DFT results

Compound; Space group; System; experiment; Functional; Formation energy [eV/atom]
Ge1 Se1; R-3m; -; Ge1 Se1 (Pnma): formation enthalpy -50.3 kJ/mol (298.15 K); r²SCAN+D4; -0.24
TiTeS; P3m1; -; -; rev-vdW-DF2; -1.06
Ba1 O5 Os1; P4; -; -; r²SCAN+rVV10; -1.68
Al1 H4 I3 Sr2; P21; -; -; DFT (r2SCAN); -1.00
As4 Br1 O6 Tl1; P6/mmm; -; -; vdW-DF3-opt2; -1.22
ThCl; R-3m; -; -; optB86b-vdW; -1.27
ThSi2; I41/amd; -; formation enthalpy -166.8 kJ/mol (298 K, direct synthesis calorimetry); r²SCAN+rVV10; -0.63
Ge2 Pb1 Rh3; P21/c; -; -; DFT (r2SCAN); -0.45
Se2 Tl1 Y1; R-3m; -; -; r²SCAN+rVV10; -1.61
Li1 O2 Rb1 Zn1; C2/c; -; -; DFT (r2SCAN); -1.65
Ge1 Rh2 Te1; P21/c; -; -; DFT (PBEsol); -0.45
B4 C1 Cs1 N3; Cmcm; -; -; DFT (r2SCAN); -1.02
CdGeO3 ilmenite; R-3; -; -; DFT (r2SCAN); -1.63
Mg2In; Cmcm; -; -; DFT (r2SCAN); -0.09
Ca1 Ni1; Pm-3m; -; -; DFT (r2SCAN); 0.12
Cu1 P1 S4 Sr1; Ama2; -; -; DFT (r2SCAN); -1.00
As1 Sb1 U1; P4/nmm; -; -; DFT (r2SCAN); -0.78
Si3 Y1 Zr4; Ama2; no spin; -; DFT (r2SCAN); -0.82
Ca6 H12 Mo1; R-3; -; -; r²SCAN+rVV10; -0.54
In2 Mg1 Pd2 Sn1; R3m; -; -; DFT (r2SCAN); -0.51
In1 Rh1 Sn1; Fmmm; -; -; DFT (r2SCAN); -0.39
Ga5 O12 Y3; Ia-3d; -; -; DFT (r2SCAN); -2.82
In12 Mg11 O44 Y10; P-1; -; -; DFT (r2SCAN); -2.78
I1 La2 Os2; P-6m2; -; -; DFT (r2SCAN); -0.70
SmSI-type HfNCl; -; -; -; r²SCAN+rVV10; -2.20
Al2 As1 S2 Tl1; P-4m2; -; -; r²SCAN+rVV10; -0.82
double perovskite Sr2CaTeO6; -; -; -; DFT (r2SCAN); -2.62
Pt2 Zn1; I4/mmm; -; -; DFT (PBE); -0.38
cubic spinel Zn2GeO4; -; -; -; DFT (r2SCAN); -1.71
O2 Sr1; Immm; -; O2 Sr1 (I4/mmm): formation enthalpy -641.42 kJ/mol (298 K); DFT (r2SCAN); -2.08
Ge1 Hf1 Ru1; P-62m; -; -; DFT (r2SCAN); -0.79
Sr3MgZrO6; R-3c; -; -; DFT (r2SCAN); -3.21